NaHoNiWO6 (P21): theory against experiment

Volume. Calculations give 11.25 Å³/atom with r2SCAN+U. Experiment gives 11.34 Å³/atom (300 K, diffraction).